We ran MACE-MPA-0 (machine-learned potential) on CsRbCd2Br6 [Fm-3m] and found that its compression modulus is 23 GPa. We ran PBE on germanium replacing silicon (site 1 of 2) in Sr3LaSi8 [R32] (1 in every 16 substituted) and found that its substitution energy E_sub is -0.05 eV. We ran PBE+D3(BJ) on the ordered Ge0.5Si0.5O2(001) surface [P-42_1m] (16.7 Å thick film) and found that its CBM depth below vacuum is 5.21 eV. When the SrMgF4(010) surface [Cmc2_1] (22.1 Å thick film) is calculated with PBE, the CBM depth below vacuum is 1.59 eV. We ran PBE on SrLi [Pm-3m] and found that its DOS near EF (about ±0.4 eV) is 0.856 states/eV per atom, its direction-averaged ωp is 4.944 eV and its orientation-averaged ρλ product is 12.38 10⁻¹⁶ Ω m². When the (10-10) surface of CoPd [R-3m] (5.3 Å film) is calculated with PBE, the magnetic moment per atom is 1.13 μB per atom. We ran PBEsol on the YInN2(110) surface [P4/mmm] (9.5 Å thick film) and found that its DOS near EF (about ±0.2 eV) is 0.052 states/eV per atom. We ran SCAN on Sn4Sb2BrCl [P2/m] and found that its computed E_gap is 0.00 eV. We ran PBE on selenium replacing arsenic in Ca2Y2CAs2 [P-6m2] (12.5% Se-doped) (remark: doubtful) and found that its DOS near EF (about ±0.4 eV) is 0.245 states/eV per atom. When the (11-20) surface of InGa2PAs2 [P3m1] (4.0 Å film) is calculated with PW91, the CBM depth below vacuum is 3.66 eV. We ran HSE06 on the Fe2O3(0001) surface [R-3c] (8.8 Å thick film) and found that its maximum site-projected spin moment is 3.570 μ_B. We ran HSEsol on HfSiC2 [R3m] ((0001) biaxial strain ε∥ = +2.25%, ordered-cell indexing) and found that its computed width of the largest electronic gap close to EF is 2.057 eV and its computed energy separation between the highest filled and lowest empty states is 2.057 eV. We ran MACE-MPA-0 (machine-learned potential) on ScGa3O6 [R3] and found that its vt (polycrystal) is 3.669 km/s and its Debye temperature from elastic wave velocities is 558.9 K. When a (100) slab of SnO2 (about 7 Å thick, with selenium in place of the outermost oxygen) is calculated with LDA, the electron work function is 5.09 eV. We ran HSE06@PBE on the CsCl-type CsI(110) surface [Pm-3m] (6.6 Å thick film) and found that its computed minimum vertical band gap is 4.293 eV. In experiments on bulk CsI (Pm-3m), the optical gap is 5.88 eV (9 K, three-photon spectroscopy). We ran PET-OMat-S (machine-learned potential) on a neutral selenium vacancy defect (site 5 of 7) in ordered WS0.25Se1.75 [Pm] (vs. pure elements, 24 atoms/cell) (remark: doubtful: it includes the strain energy of another functional's geometry) and found that its E_f is 2.94 eV. When HfTi3NbN5 [Imm2] is calculated with revTPSS (remark: doubtful: it includes the strain energy of another functional's geometry), the formation energy is -1.67 eV/atom. We ran HSE06@PBE on rhombohedral GeTe and found that its computed E_gap is 0.61 eV. Measurements on GeTe (R3m) find an optical gap of 0.8 eV (crystalline, approximate absorption edge, probably Burstein-shifted above the true gap). We ran r²SCAN on wurtzite CdTe and found that its formation energy is -0.56 eV/atom. As measured, CdTe (F-43m) has a formation enthalpy of -100.4 kJ/mol, or -0.5203 eV/atom (experimental value from handbooks). When Ta substituting for W in WReO6 [P4/mbm] (1 in 4) is calculated with PBEsol, the DOS near EF (about ±0.4 eV) is 0.138 states/eV per atom. When a 2D slab of ordered InSe0.5S0.5 [P-3m1] (number of layers: 1) is calculated with HSE06@PBE, the computed E_gap is 2.44 eV. We ran HSEsol on a 2D slab of ordered Sb2Se0.5Te2.5 [P2/m] (N = 3 layers) and found that its E_vac − E_VBM is 5.05 eV. We ran PBE on the InSb(001) surface [Pa-3] (7.9 Å thick film) (remark: doubtful: it includes the strain energy of another functional's geometry) and found that its surface energy σ is 0.26 J/m². We ran PBE on a neutral silicon vacancy defect (site 2 of 5) in ordered Ge0.5Si2.5N4 [Pm] (28 atoms/cell) and found that its average displacement of first-nearest-neighbor atoms away from the defect site is 0.101 Å and its largest atomic shift in the host crystal is 0.152 Å. When a neutral molybdenum-on-ruthenium antisite in V2MoRu [Fm-3m] (vs. pure elements, 32 atoms/cell) is calculated with vdW-DF (remark: doubtful: it includes the strain energy of another functional's geometry), the E_f is 0.53 eV. When a 2D slab of ordered In0.5Ga0.5Se [P-3m1] (number of layers: 1) is calculated with PBE+D3(BJ) (remark: doubtful), the CBM depth below vacuum is 4.24 eV. When the (100) surface of HfSiSe [P4/nmm] (5.4 Å film) is calculated with PBEsol, the electron work function is 4.50 eV. We ran MACE-MPA-0 (machine-learned potential) on a neutral gallium vacancy defect (site 3 of 3) in Ga7P4As3 [R3] (vs. pure elements, 42 atoms/cell) and found that its E_f is 2.70 eV. We ran MACE-MPA-0 (machine-learned potential) on Ta2VC3 [Immm] and found that its formation energy is -0.57 eV/atom. When YInGa2Al4O12 [R3] is calculated with LDA (remark: doubtful: it includes the strain energy of another functional's geometry), the formation energy is -2.84 eV/atom. We ran HSE03 on a 2D slab of Bi2Te3 [R-3m] (N = 3 layers) and found that its computed minimum vertical band gap is 0.662 eV. When bulk Bi2Te3 (R-3m) is measured, the smallest direct gap is 0.18 eV. When the L12 Cu3Pt(111) surface (6.4 Å thick film) is calculated with PBEsol, the ⟨dNN⟩ is 2.555 Å, the geometric slab thickness excluding atomic radii is 4.209 Å and the minimum distance between any two atoms is 2.543 Å.